DFT results

Pt6InAl (space group P4/mmm) was studied in r2SCAN-L, where its atomic volume equals 15.8 Å³/atom.
Bi1 Ga1 Na1 (space group C2/m, No. 12) was studied in PET-OMat-S (machine-learned potential), where its atomic volume equals 30.0 Å³/atom.
Within vdW-DF3-opt2, Au4 Ca1 P2 (space group R-3m, No. 166) is found to have an atomic volume of 18.7 Å³/atom.
Hf3 Ni1 Pt1 Zr3 (space group R3, No. 146) was studied in DFT-PBEsol, where its atomic volume equals 18.9 Å³/atom.
Ni1 O4 Y2 (space group I4/mmm, No. 139) was studied in DFT-r2SCAN, where its atomic volume equals 11.9 Å³/atom.
Y2RuPt3Si4 (space group P-4m2) was studied in r2SCAN+rVV10, where its atomic volume equals 16.7 Å³/atom.
Cd2 Pb4 S1 Se4 Te1 (space group C2, No. 5) (under biaxial strain of +0.8% in the (100) plane) was studied in PET-OMAD-S (machine-learned potential), where its atomic volume equals 26.9 Å³/atom.
Within SevenNet-0 (machine-learned potential), CrB-type vanadium monoboride (space group Cmcm, No. 63) is found to have an atomic volume of 9.1 Å³/atom. As measured, VB (Cmcm) has a volume of 9.16 Å³/atom (295 K, diffraction).
C12H16Cl2AuN4O2 (space group P-1) was studied in r2SCAN+D3(BJ), where its atomic volume equals 10.0 Å³/atom.
Within DFT-r2SCAN, Ni1 Sb2 V1 (space group P6_3/mmc, No. 194) is found to have an atomic volume of 18.3 Å³/atom.
Within MACE-MPA-0 (machine-learned potential), Mg1 O1 S1 (space group Imm2, No. 44) is found to have an atomic volume of 14.7 Å³/atom.
C1 Mo2 N3 Nb2 (space group P3m1, No. 156) was studied in MACE-MPA-0 (machine-learned potential), where its atomic volume equals 10.7 Å³/atom.
Within EAM (force field), Ta7Co6 μ phase is found to have an atomic volume of 14.6 Å³/atom.
Within PBEsol+D3, C2H6N10S2 (space group P-1, No. 2) is found to have an atomic volume of 9.9 Å³/atom.
niobium(IV) selenide (space group P6_3mc, No. 186) (-0.5% uniaxial deformation along [11-20]) was studied in rev-vdW-DF2, where its atomic volume equals 21.6 Å³/atom. Measurements on unstrained NbSe2 (P-6m2) find a volume of 22.24 Å³/atom (diffraction).
Co1 Cu1 Nb4 W2 (space group R-3m, No. 166) was studied in MACE-MPA-0 (machine-learned potential), where its atomic volume equals 16.0 Å³/atom.
CS2 (space group Cmce) was studied in PET-OMAD-S+D3(BJ) (machine-learned potential) (remark: doubtful: it relaxed to a cell whose proportions differ from the given one's by over 8%), where its atomic volume equals 22.7 Å³/atom.
Within DFT-r2SCAN, Co1 Y1 Zn4 (space group F-43m, No. 216) (10 GPa) is found to have an atomic volume of 14.1 Å³/atom.
Within DFT-PBEsol, Be2GeSiAs4 (space group Ama2) is found to have an atomic volume of 19.3 Å³/atom.
Within DFT-PBEsol, Cu2 S4 Si1 Sr1 (space group P-42c, No. 112) (1.5 GPa) is found to have an atomic volume of 20.2 Å³/atom.
Within rMS-RPBEl, α-diplatinum silicide (-1% uniaxial deformation along [110]) is found to have an atomic volume of 15.3 Å³/atom. Experiment gives unstrained Pt2Si (I4/mmm) a volume of 15.49 Å³/atom (diffraction).
Within PET-OMAD-S (machine-learned potential), As2 Bi1 Li12 P1 (space group Imm2, No. 44) (-1.2% uniaxial deformation along [010]) is found to have an atomic volume of 16.3 Å³/atom.
Ca2 O6 S1 Zn1 (space group R-3, No. 148) was studied in DFT-HSE06, where its atomic volume equals 10.1 Å³/atom.
Ca2 Sb2 Sr2 Te1 (space group I4/mmm, No. 139) was studied in DFT-HSE06, where its atomic volume equals 38.9 Å³/atom.
Within DFT-r2SCAN, Cu2 O5 Y2 (space group P4_2/m, No. 84) is found to have an atomic volume of 11.8 Å³/atom. Experiment gives Cu2 O5 Y2 (Pna21) a volume of 13.07 Å³/atom (diffraction).
Hg2 Pb3 S4 Te1 (space group R3m, No. 160) (6 GPa) was studied in DFT-PBEsol, where its atomic volume equals 22.9 Å³/atom.
Within DFT-r2SCAN, Co2 Mo1 Ni1 (space group I-4m2, No. 119) is found to have an atomic volume of 11.7 Å³/atom.
Within DFT-r2SCAN, YNiIn (space group P-62m) is found to have an atomic volume of 20.0 Å³/atom.
Within SCAN+rVV10, In2 Rh1 (space group I4/mcm, No. 140) is found to have an atomic volume of 19.9 Å³/atom.
Within DFT (LDA), h-boron nitride (space group P6_3/mmc, No. 194) (-3.6% uniaxial deformation along [1-100]) is found to have an atomic volume of 8.5 Å³/atom. When unstrained BN (P63/mmc) is measured, the volume is 9.04 Å³/atom (diffraction).
Within r2SCAN+rVV10, Hf8 Pt1 (space group I4/mmm, No. 139) is found to have an atomic volume of 20.7 Å³/atom.
Al1 As4 Ga1 In3 P1 (space group C2, No. 5) (under biaxial strain of -4.5% in the (100) plane) was studied in PET-MAD-S 1.6 (machine-learned potential), where its atomic volume equals 24.4 Å³/atom.